Simulation summary

When CsLiI2 in P4/nmm (+1.5% uniaxial strain along [001]) is calculated with GAM, the energy relative to the unstrained cell is 0.404 meV/atom and the uniaxial stress, positive in tension is 0.272 GPa. When Te$_2$As$_2$Se in #166 is calculated with rev-vdW-DF2, the bulk modulus is 38 GPa. We ran GGA-PBEsol on Nb2FeNiSn2 in I-42d and found that its volume is 17.3 Å³ per atom. We ran DD-RSH-CAM on CdGa$_2$SiN$_4$ in #121 (at 10 gigapascals) and found that its computed band gap is 3.63 eV. We ran r²SCAN on AlTiTa in #129 and found that its density of states within about 0.2 eV of the Fermi level is 0.919 states/eV per atom, its Drude plasma energy (mean over directions) is 4.727 eV, its Drude plasma energy (in the basal plane) is 5.586 eV, its Drude plasma energy (along c) is 2.154 eV, its resistivity times mean free path, ρλ (mean over directions) is 9.311 10⁻¹⁶ Ω m² and its resistivity times mean free path, ρλ (in the basal plane) is 6.669 10⁻¹⁶ Ω m². When TaTi$_3$Ge$_2$ in #107 is calculated with HSE, the computed band gap is 0.00 eV. We ran HSE on SrTeF$_6$ in #225 and found that its computed band gap is 5.69 eV. We ran SevenNet-l3i5 (machine-learned potential) on K$_2$PdF$_6$ in #164 and found that its volume is 15.7 Å³ per atom. As measured, it has a volume of 14.68 Å³/atom (diffraction). We ran GGA-PBEsol on CsKAsF$_6$ in #156 and found that its density is 3.657 g/cm³, its mean distance to the nearest neighbour is 2.125 Å, its lattice constant a is 5.957 Å and its mean distance from the As site to its 6 nearest neighbours is 1.904 Å. When TaMnIrAl in F-43m (-0.75% uniaxial strain along [111]) is calculated with GGA-PBEsol, the lowest optical phonon at the zone centre (negative if imaginary) is 172.1 cm⁻¹. We ran GGA-PBEsol on BaTaP$_2$ in #166 (remark: without LO-TO splitting) and found that its highest zone-center phonon is 356 cm⁻¹. When Pb$_2$CdSnTe$_4$ in #160 is calculated with SevenNet-l3i5 (machine-learned potential), the elastic constant C11 is 51.33 GPa, the elastic constant C12 is 38.26 GPa, the elastic constant C13 is 30.87 GPa, the elastic constant C33 is 57.21 GPa and the elastic constant C44 is 6.17 GPa. We ran r²SCAN+D3(BJ)-ATM on La$_2$LuAlO$_6$ in #14 and found that its hole mass (harmonic mean over directions) is 1.465 m_e. When NaCd$_2$GaO$_4$ in #121 is calculated with GGA-PBEsol, the computed smallest direct gap is 0.964 eV. We ran r²SCAN+SOC on Mo$_6$RuAl in #200 (remark: doubtful: the average over energy may be far from the value at the Fermi level itself, and can even change the other way) and found that its density of states within about 0.2 eV of the Fermi level is 1.172 states/eV per atom. When ScYN$_2$ in #129 is calculated with r²SCAN, the bulk modulus is 182 GPa. When Cd3Zn3Te5Se in Cm is calculated with SCAN0, the computed smallest direct gap is 2.282 eV. We ran GGA-PBEsol on CaNiCuSi$_2$ in #119 (remark: without LO-TO splitting) and found that its highest zone-center phonon is 383 cm⁻¹. When TiTa2Ru3 in P4/mmm is calculated with GGA-PBEsol, the density of states within about 0.2 eV of the Fermi level is 0.884 states/eV per atom, the shear modulus (Hill average) is 90.44 GPa, the Young's modulus (Hill average) is 243.1 GPa, the elastic constant C11 is 403.5 GPa, the elastic constant C12 is 168.0 GPa and the elastic constant C13 is 210.9 GPa. We ran SevenNet-0 (machine-learned potential) on Ta$_2$NbB$_6$ in #191 and found that its volume is 9.3 Å³ per atom. We ran GGA-PBEsol on GeSn2 in P3m1 and found that its lowest optical phonon at the zone centre (negative if imaginary) is 24.62 cm⁻¹. When Ga$_5$P$_2$As$_3$ in #119 is calculated with HSE, the computed smallest direct gap is 1.905 eV. When GaAs0.6P0.4 (alloy, F-43m) is measured, the band gap is 1.91 eV (300 K). We ran HSE on RhVO$_4$ in #109 and found that its computed smallest direct gap is 1.385 eV. When Sr$_2$Fe$_2$OSe$_2$F$_2$ in #139 (at 8 gigapascals) is calculated with GGA-PBEsol, the largest spin moment on one atom is 2.319 μB.